## CaCrF6 [Fm-3m]
vdW-DF-C09 results
cell volume per atom: 16.7 A^3/atom
measured: CaCrF6 (R-3): volume 14.54 Å³/atom (diffraction)

## SrNi2P2 [I4/mmm], -1.2% biaxial strain in the (110) plane
rMS-RPBEl results
cell volume per atom: 16.9 A^3/atom

## In2Ga4Te5Se [Cm], -3% biaxial strain in the (010) plane
r2SCAN+D3(BJ) results
cell volume per atom: 29.8 A^3/atom

## AlV₃ [Pm3̄n, #223]
DFT-PBEsol results
cell volume per atom: 13.4 A^3/atom

## Sr3Sc2TiO9 [P-3m1]
DFT-PBEsol results
cell volume per atom: 13.0 A^3/atom

## AlS₂ [P1̄, #2]
r2SCAN+D3(BJ) results
cell volume per atom: 22.2 A^3/atom

## Pd7PbP2 [I4/mmm], +1.2% biaxial strain in the (001) plane
DFT-r2SCAN results
cell volume per atom: 16.1 A^3/atom

## SnPdCuAu [Ama2, #40]
PET-OMAD-S (machine-learned potential) results
cell volume per atom: 16.0 A^3/atom

## Ge₃SSe₃Te₂ [P3m1, #156], -3.6% biaxial strain in the (0001) plane
rev-vdW-DF2 results
cell volume per atom: 22.7 A^3/atom

## Li₂RbBrCl₂ [Immm, #71], -1.6% uniaxial strain along [010]
DFT-r2SCAN results
cell volume per atom: 24.4 A^3/atom

## Mg3Ni2In2 [R-3m]
DFT-PBEsol results
cell volume per atom: 17.3 A^3/atom

## In₃Ni₈Ag [R3m, #160], at 2.5 GPa
DFT-PBEsol results
cell volume per atom: 13.0 A^3/atom